## La$_{2}$Zr$_{2}$O$_{7}$ pyrochlore, -2% biaxial strain in the (001) plane
r2SCAN results
volume: 14 Å³/atom
measured: unstrained La2Zr2O7 (Fd-3m): volume 14.26 Å³/atom (diffraction)

## tetragonal intermetallic Al$_{2}$Ir [I4$_{1}$/amd]
r2SCAN results
density of states within about 0.2 eV of the Fermi level: 0.365 states/eV per atom

## tetragonal intermetallic UFeGa$_{5}$ [P4/mmm]
r2SCAN results
density of states within about 0.4 eV of the Fermi level: 0.565 states/eV per atom
spin polarisation near the Fermi level: -26.56 %
largest spin moment on one atom: 2.300 μB

## tetragonal intermetallic HfPtIn$_{5}$ [P4/mmm]
HSE06 results
lowest optical phonon at the zone centre (negative if imaginary): 56.85 cm⁻¹

## tetragonal intermetallic Au$_{5}$Cu$_{3}$ [P4/mmm]
HSE06 results
bulk modulus: 141 GPa

## rhombohedral Ag$_{2}$TeI$_{6}$ [R-3]
PET-MAD-S 1.6+D3(BJ) (machine-learned potential) results
volume: 35 Å³/atom

## tetragonal intermetallic HgIrLi$_{2}$ [I4/mmm]
RPA@r2SCAN results
formation energy: -0.1 eV/atom

## LiNbS2 [P-6m2]
PBEsol results
calculated smallest direct gap: 1.020 eV

## W5Mn3 [I4/mmm]
MACE-MPA-0 (machine-learned potential) results
shear modulus (Hill average): 88.53 GPa
Young's modulus (Hill average): 235.9 GPa
elastic constant C11: 363.7 GPa
elastic constant C12: 145.0 GPa
elastic constant C13: 190.5 GPa
elastic constant C33: 329.9 GPa

## monoclinic intermetallic CaMg$_{5}$AlGa [C2/c]
r2SCAN results
formation energy: -0.1 eV/atom

## cubic intermetallic Mn$_{3}$Sn [Fm-3m], -1.5% uniaxial strain along [001]
r2SCAN+rVV10 results
remark: not the ground state
magnetic moment: 2.7 μB/atom

## InCuTiCl6 [P312], -1.5% biaxial strain in the (0001) plane
r2SCAN0 results
calculated band gap: 2.2 eV